ordered Mg0.5Cd0.5Se (P3m1); r2SCAN+rVV10; linear pressure coefficient of Eg 55.4 meV/GPa; calculated band-gap deformation potential dE_g/d ln V -2.88 eV; calculated volume deformation potential of the minimum direct band gap -2.88 eV; inverse volume compressibility 52.0 GPa
C5H5ClCuN3O2 (P21/c); r2SCAN+rVV10; linear pressure coefficient of Eg -1.4 meV/GPa; calculated band-gap deformation potential dE_g/d ln V 0.02 eV; calculated volume deformation potential of the minimum direct band gap -0.17 eV; inverse volume compressibility 18.1 GPa
C6H12N2S2 (P21/c); r2SCAN+rVV10; linear pressure coefficient of Eg -9.4 meV/GPa; calculated band-gap deformation potential dE_g/d ln V 0.14 eV; calculated volume deformation potential of the minimum direct band gap 0.35 eV; inverse volume compressibility 14.5 GPa
C16H20CoN14S2 (P-1); r2SCAN+rVV10; linear pressure coefficient of Eg -11.3 meV/GPa; calculated band-gap deformation potential dE_g/d ln V 0.18 eV; calculated volume deformation potential of the minimum direct band gap 0.07 eV; slope of ln(magnetic moment) vs. ln(volume) -0.03; inverse volume compressibility 15.9 GPa
C14H16O3 (P21/m); r2SCAN+rVV10; linear pressure coefficient of Eg -67.7 meV/GPa; calculated band-gap deformation potential dE_g/d ln V 0.80 eV; calculated volume deformation potential of the minimum direct band gap 0.50 eV; inverse volume compressibility 11.9 GPa
Ba2AuAs (R3m); r2SCAN+rVV10; linear pressure coefficient of Eg -8.7 meV/GPa; calculated band-gap deformation potential dE_g/d ln V 0.24 eV; calculated volume deformation potential of the minimum direct band gap -0.19 eV; inverse volume compressibility 27.7 GPa
Ba7Mn(BO3)6 (R-3); r2SCAN+U; linear pressure coefficient of Eg 52.7 meV/GPa; calculated band-gap deformation potential dE_g/d ln V -3.67 eV; calculated volume deformation potential of the minimum direct band gap -3.70 eV; slope of ln(magnetic moment) vs. ln(volume) 0.56; inverse volume compressibility 69.6 GPa
CaBi(BO3)2 (R-3); r²SCAN; linear pressure coefficient of Eg -0.2 meV/GPa; calculated band-gap deformation potential dE_g/d ln V 0.02 eV; calculated volume deformation potential of the minimum direct band gap -5.81 eV; slope of ln(magnetic moment) vs. ln(volume) 0.15; inverse volume compressibility 99.9 GPa
CrN (P63/mmc); r²SCAN; linear pressure coefficient of Eg -1.1 meV/GPa; calculated band-gap deformation potential dE_g/d ln V 0.29 eV; calculated volume deformation potential of the minimum direct band gap 1.31 eV; slope of ln(magnetic moment) vs. ln(volume) 0.70; inverse volume compressibility 261 GPa; vs experiment: CrN (Pnma): bulk modulus = 262 GPa (powder, 295 K, synchrotron XRD in a diamond-anvil cell)
Gd2W2O9 (P-1); r²SCAN; linear pressure coefficient of Eg -4.4 meV/GPa; calculated band-gap deformation potential dE_g/d ln V 0.51 eV; calculated volume deformation potential of the minimum direct band gap 0.57 eV; slope of ln(magnetic moment) vs. ln(volume) 0.01; inverse volume compressibility 116 GPa
Zn2TiO4 (Fd-3m); r²SCAN; linear pressure coefficient of Eg 9.2 meV/GPa; calculated band-gap deformation potential dE_g/d ln V -1.70 eV; calculated volume deformation potential of the minimum direct band gap -0.97 eV; inverse volume compressibility 185 GPa; vs experiment: Zn2TiO4 (alloy, Fd-3m): bulk modulus = 162 GPa (synchrotron XRD in a diamond-anvil cell)
PbSnTe2 (R-3m); r2SCAN+rVV10; linear pressure coefficient of Eg -55.2 meV/GPa; calculated band-gap deformation potential dE_g/d ln V 2.53 eV; calculated volume deformation potential of the minimum direct band gap 2.65 eV; inverse volume compressibility 45.8 GPa
β-Cu2P2O7; r²SCAN; linear pressure coefficient of Eg -38.8 meV/GPa; calculated band-gap deformation potential dE_g/d ln V 3.23 eV; calculated volume deformation potential of the minimum direct band gap 3.72 eV; slope of ln(magnetic moment) vs. ln(volume) 0.02; inverse volume compressibility 83.1 GPa
BaBAsS4 (Pnma); r2SCAN+rVV10; linear pressure coefficient of Eg -33.0 meV/GPa; calculated band-gap deformation potential dE_g/d ln V 0.96 eV; inverse volume compressibility 29.1 GPa
Lu11Y5O24 (C2); r²SCAN; linear pressure coefficient of Eg 18.9 meV/GPa; calculated band-gap deformation potential dE_g/d ln V -3.02 eV; calculated volume deformation potential of the minimum direct band gap -3.02 eV; inverse volume compressibility 160 GPa
NaMo6Cl13 (P-1); r2SCAN+U+rVV10; linear pressure coefficient of Eg -32.6 meV/GPa; calculated band-gap deformation potential dE_g/d ln V 0.56 eV; calculated volume deformation potential of the minimum direct band gap 0.56 eV; inverse volume compressibility 17.2 GPa
Ba8Bi5F (I-4); r2SCAN+rVV10; linear pressure coefficient of Eg 2.6 meV/GPa; calculated band-gap deformation potential dE_g/d ln V -0.07 eV; calculated volume deformation potential of the minimum direct band gap -0.07 eV; inverse volume compressibility 25.5 GPa
GaF3 (Fd-3m); r²SCAN; linear pressure coefficient of Eg 118 meV/GPa; calculated band-gap deformation potential dE_g/d ln V -8.29 eV; calculated volume deformation potential of the minimum direct band gap -7.67 eV; inverse volume compressibility 70.2 GPa; vs experiment: GaF3 (R-3c): bulk modulus = 28 GPa (powder, angle-dispersive X-ray diffraction up to 10 GPa)
C6H12N6O10Zn (P-1); r2SCAN+rVV10; linear pressure coefficient of Eg -9.1 meV/GPa; calculated band-gap deformation potential dE_g/d ln V 0.18 eV; calculated volume deformation potential of the minimum direct band gap 0.22 eV; inverse volume compressibility 19.9 GPa
C7H7CuINO2 (P21/c); r2SCAN+rVV10; linear pressure coefficient of Eg -121 meV/GPa; calculated band-gap deformation potential dE_g/d ln V 1.63 eV; calculated volume deformation potential of the minimum direct band gap 1.63 eV; inverse volume compressibility 13.4 GPa
BaV(BO3)2 (R-3); r2SCAN+U; linear pressure coefficient of Eg -4.0 meV/GPa; calculated band-gap deformation potential dE_g/d ln V 0.34 eV; calculated volume deformation potential of the minimum direct band gap 0.13 eV; slope of ln(magnetic moment) vs. ln(volume) 0.25; inverse volume compressibility 85.4 GPa
ordered CaAs0.5P0.5 (P-6m2); r2SCAN+rVV10; linear pressure coefficient of Eg 17.8 meV/GPa; calculated band-gap deformation potential dE_g/d ln V -0.92 eV; calculated volume deformation potential of the minimum direct band gap -0.92 eV; inverse volume compressibility 51.8 GPa
AuF4 (Fdd2); r²SCAN; linear pressure coefficient of Eg 9.5 meV/GPa; calculated band-gap deformation potential dE_g/d ln V -0.26 eV; calculated volume deformation potential of the minimum direct band gap -0.14 eV; slope of ln(magnetic moment) vs. ln(volume) -0.08; inverse volume compressibility 27.4 GPa
C4H4N2S2 (P21/c); r2SCAN+rVV10; linear pressure coefficient of Eg -135 meV/GPa; calculated band-gap deformation potential dE_g/d ln V 1.73 eV; calculated volume deformation potential of the minimum direct band gap 1.38 eV; inverse volume compressibility 12.9 GPa
WMoS4 (P-6m2); r2SCAN+rVV10; linear pressure coefficient of Eg -33.6 meV/GPa; calculated band-gap deformation potential dE_g/d ln V 1.37 eV; calculated volume deformation potential of the minimum direct band gap -1.00 eV; inverse volume compressibility 40.9 GPa
K2Co(HPO3)2·2H2O (C2/m); r2SCAN+U; linear pressure coefficient of Eg -1.6 meV/GPa; calculated band-gap deformation potential dE_g/d ln V 0.05 eV; calculated volume deformation potential of the minimum direct band gap 0.04 eV; slope of ln(magnetic moment) vs. ln(volume) 0.00; inverse volume compressibility 29.9 GPa
half-Heusler ZrCoBi; r²SCAN; linear pressure coefficient of Eg 5.6 meV/GPa; calculated band-gap deformation potential dE_g/d ln V -0.73 eV; calculated volume deformation potential of the minimum direct band gap -2.54 eV; inverse volume compressibility 131 GPa
zinc-blende GaP (F-43m); r²SCAN; linear pressure coefficient of Eg -18.9 meV/GPa; calculated band-gap deformation potential dE_g/d ln V 1.66 eV; calculated volume deformation potential of the minimum direct band gap -8.85 eV; inverse volume compressibility 87.8 GPa; vs experiment: pressure slope of the gap = -11 meV/GPa (conduction minimum at X), bulk modulus = 88.7 GPa
Ba2LaNbO6 (I4/m); r²SCAN; linear pressure coefficient of Eg 12.5 meV/GPa; calculated band-gap deformation potential dE_g/d ln V -1.58 eV; calculated volume deformation potential of the minimum direct band gap -3.11 eV; inverse volume compressibility 126 GPa
TlZnAsO4 (P21); r²SCAN; linear pressure coefficient of Eg -59.9 meV/GPa; calculated band-gap deformation potential dE_g/d ln V 2.49 eV; inverse volume compressibility 41.6 GPa
K2Tl2PtO6 (C2/m); r²SCAN; linear pressure coefficient of Eg 31.1 meV/GPa; calculated band-gap deformation potential dE_g/d ln V -2.03 eV; calculated volume deformation potential of the minimum direct band gap -2.15 eV; inverse volume compressibility 65.4 GPa
Sr2Ca2Sb2O (I4/mmm); r2SCAN+rVV10; linear pressure coefficient of Eg -36.8 meV/GPa; calculated band-gap deformation potential dE_g/d ln V 1.87 eV; calculated volume deformation potential of the minimum direct band gap 1.98 eV; inverse volume compressibility 50.9 GPa